Q: What does PET-OMat-S+D3(BJ) (machine-learned potential) give for Ga3PAsSb (No. 44)?
A: The heat of formation is -0.21 eV atom⁻¹.

Q: What does PBE+D3(BJ) give for chlorine on the selenium site (Cl_Se) (site 8 of 8) in InGa7Se8 (No. 6) (6.25% Cl substitution) (remark: doubtful: the moment doesn't fit the electron count, so bands are partly filled on this k-mesh)?
A: The net μ_spin per cell is 0.778 μ_B and the maximum site-projected spin moment is 0.088 μ_B.

Task: estimate the PBE+D3(BJ) result for demicheleite-(Br) (BiSBr) (Pnma).
Answer: heat of formation -0.75 eV atom⁻¹
Measurements on BiSBr (Pnma) find a formation enthalpy of -168.2 kJ/mol, or -0.5811 eV/atom (powder, 298 K, decomposition pressure measurements).

Q: What does PBE give for the (10-10) surface of RbC8 (P6/mmm) (8.6 Å film)?
A: The electronic DOS in a window of about ±0.2 eV centered on the Fermi energy is 0.482 states/eV per atom.

Q: What does SevenNet-0 (machine-learned potential) give for a neutral aluminum monovacancy (V_Al) in BaLaAl2Si2 (No. 191) (pure-element reservoirs, 36-atom supercell)?
A: The defect formation energy is 0.77 eV.

Q: What does PBE give for the (010) surface of PtNiGe2 (Pmn21) (5.6 Å film)?
A: The workfunction is 4.50 eV.

Q: What does PBEsol give for a slab model of the (11-20) surface of CoCu (approximately 7 Å thick, with Ru on the outermost Co sites)?
A: The workfunction is 4.60 eV.

Q: What does LDA give for TiSnSi8C10 (No. 6)?
A: The m_e* is 0.45 mₑ.